In experiments on PbS0.5Se0.5 (alloy, Fm-3m), the band gap is 0.33 eV (300 K). At the HSE06@PBE level, Pb2SSe [R-3m] shows a calculated Eg^dir of 0.594 eV.

According to PBEsol+D3(BJ), the point defect Pb_In (site 2 of 2) in epsilon-indium monoselenide (under +1.5% of biaxial strain in the (0001) plane, 1 in 16) (remark: doubtful: the moment doesn't fit the electron count, so bands are partly filled on this k-mesh) has a net μ_spin per cell of 0.558 μB and a maximum site-projected spin moment of 0.082 μB.